Calculated properties

With PBEsol, we obtain for a (110)-oriented surface of Si (silicon) (slab thickness 3.8 Å, H-passivated) an electron affinity of 3.03 eV. Calculations on a sheet of Al2BN3 with PBE yield an electron affinity of 1.60 eV. Calculations on rock-salt yttrium nitride(001) in Fm$\bar{3}$m (4.9 Å thick film) with WC yield an electron affinity of 2.16 eV. Calculations on the (11-20) surface of MgZnO2 in P3m1 (8.2 Å film) with PBEsol+D3 yield an electron affinity of 3.40 eV. Calculations on beta-gallium nitride(110) (6.3 Å thick film) with PBE0@PBE yield an electron affinity of 3.37 eV. In experiments on GaN (P63mc), the electron affinity is 4.1 eV. Calculations on monoclinic Ba$_{2}$LaTaO$_{6}$(010) in C2/m (9.1 Å thick film) with PBEsol yield an electron affinity of 2.89 eV. Calculations on a 2D sheet of monoclinic Sn$_{2}$GeSSe$_{5}$ in Cm (2L) with HSE06@PBE (remark: doubtful) yield an electron affinity of 5.34 eV. With PBE, we obtain for zinc-blende indium bismuthide(110) (4.8 Å thick film) an electron affinity of 3.68 eV. With r2SCAN, we obtain for rhombohedral K$_{4}$HgP$_{2}$(11$\bar{2}$0) in R$\bar{3}$m (14.0 Å thick film) an electron affinity of 1.96 eV. With PBEsol, we obtain for the (010) surface of Ge7C in Cm (7.6 Å film) an electron affinity of 4.55 eV. With r2SCAN, we obtain for a (110)-oriented surface of ZnSe (zinc selenide) (8.0 Å thick film) an electron affinity of 3.56 eV. In the lab, it shows an electron affinity of 4.12 eV ((110) face, photoemission ionisation energy minus band gap). With PBE, we obtain for trigonal GaAlNP(11$\bar{2}$0) in P3m1 (3.5 Å thick film) an electron affinity of 3.21 eV. With HSE06@PBE, we obtain for the (010) surface of Li3AuS2 in Ibam (5.6 Å film) an electron affinity of 1.68 eV. Calculations on CuPt-ordered GaP$_{0.5}$As$_{0.5}$(11$\bar{2}$0) in R3m (8.0 Å thick film) with HSE06@PBE yield an electron affinity of 3.71 eV. With PBEsol, we obtain for the (010) surface of Na3In2CoO6 in C2/m (9.4 Å film) an electron affinity of 3.21 eV. Calculations on rhombohedral NaBiSe$_{2}$(11$\bar{2}$0) in R3m (4.9 Å thick film) with PBE yield an electron affinity of 3.91 eV. With HSE06@PBE, we obtain for the (100) surface of Al3P2As in I-4m2 (7.9 Å film) an electron affinity of 4.00 eV. Calculations on orthorhombic In$_{2}$GaP$_{3}$(010) in Imm2 (12.1 Å thick film) with rSCAN yield an electron affinity of 3.88 eV. With HSE06@PBE, we obtain for a 2D sheet of As$_{2}$Sb$_{2}$SeTe$_{4}$S (remark: doubtful) an electron affinity of 4.58 eV. With HSE06@PBE, we obtain for trigonal Al$_{5}$GaAs$_{6}$(10$\bar{1}$0) in P31m (18.2 Å thick film) an electron affinity of 3.67 eV. Calculations on chalcopyrite zinc silicon phosphide(110) in I$\bar{4}$2d (5.7 Å thick film) with HSE06@PBE yield an electron affinity of 5.04 eV. With HSE06@PBE, we obtain for a sheet of Bi5SbTe9 in Cm (2 layers) an electron affinity of 4.21 eV. Calculations on Rh2O3(II)-type indium oxide(100) (15.9 Å thick film) with PBEsol yield an electron affinity of 4.92 eV. Experimentally, In2O3 (Ia-3) has an electron affinity of 4.45 eV. Calculations on cubic cadmium selenide(110) in F$\bar{4}$3m (12.9 Å thick film) with MS2 yield an electron affinity of 4.36 eV. When CdSe (wurtzite, P63mc) is measured, the electron affinity is 4.95 eV (300 K).